DFT results

| formula | symmetry | system | method | remark | result | measured |
|---|---|---|---|---|---|---|
| SnAgCuBeTe$_{4}$ | I$\bar{4}$ | - | DFT-r2SCAN | - | volume 28.6 Å^3/atom | - |
| GaBN$_{2}$ | Cm | - | PET-OMAD-S (machine-learned potential) | - | longitudinal wave speed c$_{L}$ in a polycrystal 9.352 km/s; aggregate shear-wave velocity V$_{S}$ 5.505 km/s; Θ$_{D}$ (elastic) 892.5 K | - |
| Cd$_{4}$BeS$_{5}$ | I$\bar{4}$ | - | DFT-PBEsol | - | lowest zone-centre optic mode frequency (negative when imaginary) 62.30 cm^-1; average ε$_{∞}$ 6.212; direction-averaged n(0) 2.492; optical birefringence (extraordinary minus ordinary) 0.008 | - |
| LaYO3 | R-3 | - | DFT-PBEsol | - | Voigt–Reuss–Hill shear modulus 48.08 GPa; Hill-averaged Young's modulus 127.8 GPa; single-crystal elastic constant C11 232.0 GPa; single-crystal elastic constant C12 127.3 GPa; single-crystal elastic constant C13 84.13 GPa | - |
| SnCu$_{2}$MgSSe$_{3}$ | Cm | - | DFT-r2SCAN | - | calculated electronic band gap 0.33 eV | - |
| Li$_{2}$GeS$_{3}$ (lithium metathiogermanate) | Cc | - | DFT-PBEsol | - | avg. NN distance at the Li site (4 neighbors) 2.423 Å | - |
| Ga$_{2}$Cu$_{2}$Se$_{3}$S | C2 | - | DFT-r2SCAN | without LO-TO splitting | highest Γ-point phonon frequency 327 cm^-1 | - |
| Mg$_{4}$HgSe$_{4}$Te | Imm2 | - | DFT-r2SCAN | - | electron effective mass m* 0.22 m0 | - |
| Al$_{4}$Sr$_{6}$As$_{5}$P$_{3}$ | P1 | - | DFT-PBEsol | - | volume 25.5 Å^3/atom | - |
| Ba2SrAu | P4/mmm | - | DFT-PBEsol | - | lowest zone-centre optic mode frequency (negative when imaginary) 42.85 cm^-1; ρ$_{ab}$ (phonon-limited, 300 K) 39.90 micro-ohm cm; c-axis electron-phonon resistivity at 300 K 47.47 micro-ohm cm; λ 0.247; electron mean free path λ (300 K) 6.199 nm | - |
| Y2SiMoO8 | I-4 | on the lattice of Y2GeMoO8 | DFT-HSE06 | - | calculated electronic band gap 3.79 eV | - |
| full-Heusler NbFe2Al | Fm-3m | +2% biaxial strain in the (110) plane, other dimensions held | DFT-r2SCAN | - | strain energy 15.96 meV atom⁻¹; direction-averaged in-plane stress σ$_{ip}$ (positive for tension) 10.01 GPa | - |
| Ga$_{2}$Cd$_{3}$ZnSr$_{2}$Si$_{2}$ | C2 | - | SG4 | - | average DOS within approximately ±0.2 eV of the Fermi level 0.242 states/eV per atom | - |
| NbVB2 | Amm2 | - | DFT-PBEsol | without LO-TO splitting | highest Γ-point phonon frequency 731 cm^-1 | - |
| Al$_{2}$CoRh | Fm$\bar{3}$m | - | r2SCAN+rVV10 | - | volume 12.3 Å^3/atom | - |
| Sn$_{2}$PbZnP$_{3}$Sb | P1 | ε$_{biax}$ = +0.5% in the (100) plane | SOGGA11-X | - | calculated electronic band gap 1.83 eV | - |
| RhLuH$_{6}$ | R$\bar{3}$m | - | DFT-HSE06 | - | calculated electronic band gap 1.67 eV | - |
| Sn$_{2}$Ge$_{5}$Si | R3m | - | DFT-PBEsol | - | volume 25.2 Å^3/atom | - |
| L10 PtCo | P4/mmm | -2% strain applied along the [001] axis | revTPSS | - | net magnetic moment μ 1.14 Bohr magnetons per atom | unstrained PtCo (P4/mmm): net moment 1.2 μB/atom |
| VMgO$_{3}$ | Cmcm | -3% [001] uniaxial strain, lateral dimensions fixed | SCAN+rVV10 | - | calculated electronic band gap 1.93 eV | - |
| Sn$_{2}$Zn$_{2}$P$_{3}$As | C2 | - | DFT-PBEsol | - | average distance between P and its 4 nearest neighbours 2.443 Å | - |
| ScAcTeO$_{6}$ | P312 | -1% strain applied along the [0001] axis | DFT-HSE06 | - | mean transverse strain ε$_{trans}$ 0.246 % | - |
| AuAgSn4 | P2/m | - | PET-OMAD-S (machine-learned potential) | - | bulk modulus B$_{0}$ 62 GPa | - |
| Sc3Bi2Se | Immm | - | DFT-HSE06 | - | volume 24.6 Å^3/atom | - |